Simulation summary

We ran DFT (r2SCAN) on a neutral Ba monovacancy (site 1 of 2) in Ba₂SrTi₃O₉ (#6) (30-atom cell, chemical potentials of the pure elements) and found that its formation enthalpy is 9.70 eV.

We ran DFT (PBEsol) on Ti substituting for W in tetragonal WSi2 (I4/mmm) (under +2% of biaxial strain in the (001) plane, 1 in 9) and found that its substitution energy is -0.43 eV.

We ran HSE03 on a (101̄0)-oriented surface of wurtzite mercury telluride (slab thickness = 16.0 Å) and found that its E_vac − E_VBM is 5.12 eV. Experiment gives HgTe (F-43m) an ionisation energy of 5.5 eV (photoelectric threshold).

We ran PBE+D3(BJ) on titanium disulfide (#164) and found that its unit-cell parameter a is 3.356 Å, its length of lattice vector c is 5.513 Å, its theoretical density is 3.459 g/cm^3, its mean nearest-neighbor separation is 2.408 Å and its mean interlayer distance is 5.513 Å. In the lab, it shows a = 3.4 Å (powder X-ray diffraction) and a density of 3.22 g/cm³ (approximate).